First-principles data

CuAu-ordered Ga$_{0.5}$Al$_{0.5}$As, +2% (001) biaxial strain / GFN1-xTB (tight binding) / lowest zone-center optical phonon frequency (negative if imaginary) 61.41 cm⁻¹
LaTaO4 [P-4m2] / DFT-LDA / calculated band gap 1.90 eV
In2AlSbAs2 [I-4m2] / DFT (PBE) / calculated density 4.961 g/cm^3 / average nearest-neighbor distance 2.635 Å / unit cell dimension a 4.371 Å / cell parameter along the c axis 18.51 Å / average distance from the Sb site to its 4 nearest neighbors 2.809 Å
CrNaSe$_2$ [R$\bar{3}$m], +2% (0001) biaxial strain / PW91 / maximum local spin moment 3.332 μ_B / ΔE vs. the undeformed cell 5.630 meV atom⁻¹ / average in-plane stress (σ$_{xx}$ + σ$_{yy}$)/2 (tensile > 0) 2.058 GPa; vs experimental value: unstrained CrNaSe2 (R-3m): ordered moment 2.3 μB (for Cr, neutron diffraction)
NbVSi2 [Immm] / r2SCAN meta-GGA (remark: doubtful: it includes the strain energy of another functional's geometry) / formation enthalpy -0.29 eV/atom
GeSi$_2$ [C2/m], -3% (001) biaxial strain / DFT (PBEsol) (remark: without LO-TO splitting) / highest-frequency Γ mode without LO–TO splitting 525 cm⁻¹
In2GaAlN4 [Pc], -0.8% biaxial strain in the (001) plane / DFT (PBEsol) / unit cell dimension a 5.672 Å / cell length b 6.631 Å / cell parameter along the c axis 5.734 Å / calculated density 6.198 g/cm^3 / average nearest-neighbor distance 1.966 Å / shortest center-to-vertex distance in the N coordination polyhedron 1.890 Å
NiAs-type MgTe [P63/mmc], -1% biaxial strain in the (10-10) plane / SevenNet-l3i5+D3(BJ) (machine-learned potential) / cell volume per atom 25.2 Å3/atom; vs experimental value: unstrained MgTe (P63mc): volume 33.00 Å³/atom (diffraction)
O$_6$RuSr$_2$Ti [P4/mmm], +0.8% (001) biaxial strain / DFT (PBE) (remark: doubtful) / net magnetic moment μ 0.07 μB/atom
ordered Al$_{0.8}$In$_{0.2}$N [R$\bar{3}$m] / r2SCAN meta-GGA / cell volume per atom 9.1 Å3/atom
Ru3AgS3 [P63/m] / PET-MAD-S 1.6 (machine-learned potential) / stiffness matrix element C44 6.89 GPa / Poisson's ratio from the Hill-averaged bulk and shear moduli 0.361
Pb3ZrPtS7 [I4mm] / MACE-MPA-0 (machine-learned potential) / formation enthalpy -0.52 eV/atom